Calculated properties

Lu2MoO6 (C2/c, no. 15) by HSE06 (remark: without LO-TO splitting) => highest phonon wavenumber at q = 0 (without LO–TO splitting) 908 cm⁻¹
Ba6O8Th (Fm-3m, no. 225) by r2SCAN (remark: without LO-TO splitting) => highest phonon wavenumber at q = 0 (without LO–TO splitting) 530 cm⁻¹
Ga4Sb2SeSn (I-42m, no. 121) by r2SCAN+rVV10 (remark: without LO-TO splitting) => highest phonon wavenumber at q = 0 (without LO–TO splitting) 237 cm⁻¹
GeSeS (I212121) by r2SCANh (remark: without LO-TO splitting) => highest phonon wavenumber at q = 0 (without LO–TO splitting) 390 cm⁻¹
β-Li2O4S by HSE06 (remark: without LO-TO splitting) => highest phonon wavenumber at q = 0 (without LO–TO splitting) 1229 cm⁻¹ [experimental value: highest zone-centre phonon 1194 cm⁻¹ (Raman)]
CaB2O4 (Pbcn) by r2SCANh (remark: without LO-TO splitting) => highest phonon wavenumber at q = 0 (without LO–TO splitting) 1624 cm⁻¹
KLuO2 (R-3m, no. 166) by r2SCANh (remark: without LO-TO splitting) => highest phonon wavenumber at q = 0 (without LO–TO splitting) 508 cm⁻¹
cubic perovskite KNbO3 by B3LYP (remark: without LO-TO splitting) => highest phonon wavenumber at q = 0 (without LO–TO splitting) 482 cm⁻¹ [experimental value: highest zone-centre phonon 815 cm⁻¹ (cubic, 1180 K, LO3 mode, IR reflectance)]